Calculated properties

Formula & Space group & Functional & Result & lab value \\
\hline
rhombohedral silver antimony telluride & - & HSE06 & computed band gap 0.0 eV & AgSbTe2 (alloy, Fm-3m): band gap = 0.38 eV (infrared diffuse reflectance edge) \\
ScIr2Al & Fm-3m, cubic & PBEsol & volume 15 Å³ per atom & - \\